Simulation summary

Formula; Space group; Case; Functional; Remark; Result; observed
MgSiO3; P-1, No. 2; Cu incorporated on the Mg sublattice, 1 in every 6 substituted; PBE0; -; "calculated HOMO-LUMO gap 5.112 eV; total spin moment per cell 1 μ_B; maximum spin magnetic moment on a single atom 0.772 μ_B"; -
Ga3In2ScN6; Cm, No. 8; -; GGA-PBE; -; "m_h* (harmonic average over directions) 0.460 m0; G_H 65.10 GPa; Young's modulus (Voigt–Reuss–Hill average) 169.9 GPa; ν_VRH 0.305; aggregate compressional wave velocity V_P 6.336 km s⁻¹; isotropic aggregate V_S 3.357 km s⁻¹"; -
InY3N4; R-3m, No. 166; Sn incorporated on the Y sublattice (site 1 of 2), 1 in every 12 substituted; LAK; doubtful: it includes the strain energy of another functional's geometry; ΔE_sub 5.3 eV; -
NbHf5N6(100); C2/m, No. 12; 4.7 Å thick film; SevenNet-0 (machine-learned potential); -; surface formation energy 2.4 J/m^2; -
ordered Mg0.5Zn0.5GeSb2; I-4, No. 82; -; GGA-PBEsol; -; "unit-cell edge length a 6.238 Å; lattice parameter c 12.20 Å"; -
löllingite (FeAs2); -; Mn incorporated on the Fe sublattice, 1 in every 8 substituted; LDA; -; "total spin moment per cell 1 μ_B; maximum spin magnetic moment on a single atom 0.989 μ_B"; -
PtPd2Ni3Si3; Amm2; neutral Pd vacancy, 36-atom cell, from the pure elements; r²SCAN; doubtful: it includes the strain energy of another functional's geometry; defect formation energy 1.6 eV; -
wurtzite CdS; P63mc; (11-20) surface, 6.2 Å film; HSE06@PBE; -; calculated E_g 3.0 eV; bulk CdS (P63mc): band gap 2.42 eV
PtTiSi2; Pmn2_1, No. 31; -; AM05; doubtful: it includes the strain energy of another functional's geometry; formation energy from the elements -0.7 eV atom⁻¹; -
NbAlO4(010); Pbcn, No. 60; 16.9 Å thick film; GGA-PBEsol; -; surface formation energy 1.2 J/m^2; -
InB5Al2N8; I-4m2, No. 119; neutral In-on-Al antisite defect, 32-atom supercell, referenced to the pure elements; GGA-PBEsol; -; defect formation energy 4.9 eV; -
CuPtHf2; P4/mmm, No. 123; -; GGA-PBE; -; density of states within about 0.2 eV of the Fermi energy 0.769 states/eV per atom; -
InAgGe2O6(11-20); R-3, No. 148; 5.2 Å thick film; AM05; -; calculated E_g 1.0 eV; -
β-GaSe; -; two-dimensional crystal, 2-layer-thick film; r²SCAN; -; calculated minimum vertical band gap 2.049 eV; bulk GaSe (P63/mmc): smallest direct gap 1.97 eV (powder, diffuse reflectance)
Cd2Au3; C2/m, No. 12; -; GGA-PBEsol; -; "unit-cell edge length a 9.127 Å; b-axis length 4.149 Å; lattice parameter c 6.478 Å; ρ 15.14 g/cm^3; average nearest-neighbour interatomic distance 2.876 Å; conventional unit-cell parameter β 133.2 °"; -
MgLiP; P-62m; Te substituting for P (next to 3 Li and 6 Mg), 11.1% Te; GGA-PBE; doubtful; "total spin moment per cell 0.333 μ_B; maximum spin magnetic moment on a single atom 0.010 μ_B"; -
BaSrCa2Sn2; Pmn21; K substituting for Ca (site 2 of 2), 1 in 8; GGA-PBE; doubtful: it includes the strain energy of another functional's geometry; ΔE_sub 1.4 eV; -
ZrBaO3; I4/mcm, No. 140; -; GGA-PBE; -; calculated E_g 3.2 eV; ZrBaO3 (cubic perovskite, Pm-3m): band gap 4.76 eV (UV-visible transmittance)
TaVO5; P21/m; (010) surface, 3.7 Å film; r2SCAN+rVV10; -; calculated minimum vertical band gap 2.286 eV; -
Ta2W2CN3; Imm2; (100) surface, 5.8 Å film; GGA-PBEsol; -; surface formation energy 3.2 J/m^2; -
tetragonal AgO(001); -; 11.5 Å thick film; GGA-PBE; doubtful: it includes the strain energy of another functional's geometry; surface formation energy 0.8 J/m^2; -
ordered In0.5Al1.5O3; R3, No. 146; Zn incorporated on the Al sublattice (site 1 of 3), 1 in every 12 substituted; r²SCAN; -; "total spin moment per cell 1 μ_B; maximum spin magnetic moment on a single atom 0.086 μ_B"; -
Na2O; Fm-3m; (111) surface, 16.0 Å film; GGA-PBE; -; valence band maximum below the vacuum level 2.8 eV; -
Zr3Se2S4; -; sheet; GGA-PBEsol; -; "average nearest-neighbour interatomic distance 2.575 Å; thickness between the outermost atoms 3.242 Å; unit-cell edge length a 6.354 Å; b-axis length 11.00 Å; mean nearest-neighbour (NN) distance of selenium for a coordination number of 3 2.682 Å; mean nearest-neighbour (NN) distance of sulfur for a coordination number of 3 2.547 Å"; -
Pb2SeS; P4/mmm; (110) surface, 9.2 Å film; GGA-PBE; -; "average nearest-neighbour interatomic distance 2.943 Å; extent of the slab's atomic coordinates along the surface normal 6.066 Å; shortest interatomic distance 2.855 Å"; -
Al2NP; R3m, No. 160; neutral P-on-Al antisite defect (4-fold site), periodic cell with 28 atoms; GGA-PBE; doubtful; "total spin moment per cell 0.130 μ_B; maximum spin magnetic moment on a single atom 0.003 μ_B"; -
NiCoSi2; Pmc2_1, No. 26; As incorporated on the Si sublattice (next to 4 Co, 2 Ni and 2 Si), 1 in every 16 substituted; r²SCAN; -; ΔE_sub 0.5 eV; -
VLiCs2S4(100); Fddd, No. 70; 5.8 Å thick film; revPBE; doubtful: it includes the strain energy of another functional's geometry; surface formation energy 0.7 J/m^2; -
In2PAs; R3m; Pb substituting for In (next to 1 As and 3 P), 1 in 14; PBE+D3(BJ); -; calculated HOMO-LUMO gap 0.000 eV; -
TiW3; Cmmm; (010) surface, 4.5 Å film; GGA-PBEsol; -; "average nearest-neighbour interatomic distance 2.572 Å; extent of the slab's atomic coordinates along the surface normal 2.275 Å; shortest interatomic distance 2.526 Å"; -
moissanite-6H (SiC); -; neutral vacancy on the C sublattice (site 1 of 3), periodic cell with 48 atoms; GGA-PBE; -; "mean radial shift ⟨Δr⟩ of the defect's first neighbours (negative if inward) 0.045 Å; greatest distance moved by any host atom 0.069 Å"; -
In4Sn3Pb; I-42m; -; optB88-vdW; doubtful: it includes the strain energy of another functional's geometry; formation energy from the elements 0.1 eV atom⁻¹; -